First-principles data

Calculations on the (001) surface of Fe15O16 (P1) with r2SCAN (remark: may be polar) yield a surface energy of 0.82 J/m2. Calculations on beta-ZrMo2O8 with r2SCAN yield a volume of 13.1 Å³/atom. As measured, it has a volume of 13.00 Å³/atom (diffraction). Calculations on GaP with a search for surface states (r²SCAN) yield a calculated reach of empty surface states into the gap of 0.52 eV, a calculated reach of filled surface states into the gap of 0.00 eV and a calculated part of the gap that surface states fill of 0.52 eV. Calculations on Pm2TlTe (Cmcm) with HSE06 (remark: 4f levels left out) yield a calculated band gap of 0.00 eV. Calculations on double perovskite Sr2YSbO6 with an estimate of Ce³⁺'s light (r²SCAN+U ΔSCF and a learned potential's force constants) yield an estimated Stokes shift of Ce³⁺ of 0.32 eV and an estimated width of each of Ce³⁺'s two emission bands at 300 K of 267 meV. Calculations on Ag2SnTeSe2 (Cmc21) with r²SCAN+rVV10 yield a bulk modulus of 47 GPa. With r²SCAN+rVV10, we obtain for AgPt2Se3 (P-3m1) a formation energy of -0.36 eV/atom. Calculations on SmAlO3 (Pnma) with r2SCAN yield a shear modulus of 125 GPa and a Young's modulus of 309 GPa. When SmAlO3 (Pnma) is measured, the shear modulus is 123 GPa (perovskite, isotropic aggregate). Calculations on chalcopyrite LiInSe2 with r²SCAN+rVV10 yield a volume of 25.8 Å³/atom. With r²SCAN+rVV10, we obtain for ZnInAsS (R3m) a formation energy of -0.55 eV/atom. Calculations on WSb7Te16F48 (P1) with r²SCAN+rVV10 yield a volume of 18.6 Å³/atom. With r2SCAN, we obtain for a (105)-oriented LaAlSi surface (I4_1md) a surface energy of 1.17 J/m2. Calculations on ZnTe with HSE06 yield a volume of 29.0 Å³/atom. As measured, it has a volume of 28.22 Å³/atom (diffraction). Calculations on La4AsTe3 (Cmmm) with r²SCAN+rVV10 yield a calculated band gap of 0.00 eV. Calculations on Ca2Mg2P3 (C2/m) with r2SCAN yield a formation energy of -1.14 eV/atom. Calculations on RhAs2 (P2_1/c) with vdW-DF-cx yield a density of 8.10 g/cm³ and an energy above competing phases of -71 meV/atom. Experimentally, it has a density of 8.15 g/cm³ (CoSb2 type, X-ray density, X-ray diffraction).